Compound, Symmetry, System, Method, Remark, Result, experiment
Bi2O2Se, I4/mmm, +2.25% biaxial strain in the (001) plane, GGA-PBEsol, without LO-TO splitting, highest zone-center phonon frequency 406 cm-1, -
K2AgP, Cmcm, -, PET-OMAD-S (machine-learned potential), without LO-TO splitting, highest zone-center phonon frequency 298 cm-1, -
scheelite-type NaO4I, I4_1/a, -, GGA-PBEsol, -, calculated band gap 1.82 eV, -
MoGeC2, R3m, -, PET-MAD-S 1.6 (machine-learned potential), -, shear modulus (Hill average) 86.32 GPa; Young's modulus (Hill average) 223.6 GPa; elastic constant C11 300.5 GPa; elastic constant C12 84.85 GPa; elastic constant C13 131.5 GPa; elastic constant C33 360.0 GPa, -
cubic diamond (C), -, -, DFT-LDA, -, volume 5.5 Å³/atom, "volume = 5.67 Å³/atom (323 K, diffraction)"
LiF, Fm-3m, pressure: 20 GPa, PET-OMAD-S (machine-learned potential), -, shear modulus (Hill average) 93.93 GPa; Young's modulus (Hill average) 231.2 GPa; elastic constant C11 295.8 GPa; elastic constant C12 66.92 GPa; elastic constant C44 82.30 GPa; Poisson's ratio (Hill average) 0.231, "LiF (Fm-3m) at ambient pressure: shear modulus = 45 GPa, Young's modulus = 110 GPa, Poisson's ratio = 0.225; LiF (NaCl type, Fm-3m) at ambient pressure: C11 = 119 GPa (single crystal), C12 = 47.67 GPa (single crystal, 298 K), C44 = 63.64 GPa (single crystal, 298 K, adiabatic)"
delta′-NbN, P6_3/mmc, "(0001)-plane biaxial strain: +2.4%, cell clamped out of plane", r²SCAN, -, resistivity from phonons at 300 K (in the basal plane) 23.06 μΩ cm; resistivity from phonons at 300 K (along c) 18.02 μΩ cm; electron-phonon coupling constant λ 0.217; electrons' mean free path at 300 K 12.56 nm, "unstrained NbN (Fm-3m): electron–phonon coupling constant = 0.906 (by McMillan's formula); unstrained NbN (cubic, Fm-3m): resistivity = 58 μΩ cm; unstrained NbN (phase not stated): resistivity = 58 μΩ cm"
AlB2-type TaB2, P6/mmm, -, GGA-PBEsol, without LO-TO splitting, highest zone-center phonon frequency 819 cm-1, -
rocksalt NaCl, -, -, r²SCAN, -, hole mass (harmonic mean over directions) 1.328 m_e, -
IrCuAl2, P4/mmm, -, PET-OMat-S (machine-learned potential), -, volume 13.5 Å³/atom, -
3R-AgRhO2, -, -, GGA-PBEsol, doubtful, hole mass (harmonic mean over directions) 2.026 m_e, -
GaAlPSb, P3m1, -, GGA-PBEsol, -, bulk modulus 66 GPa, -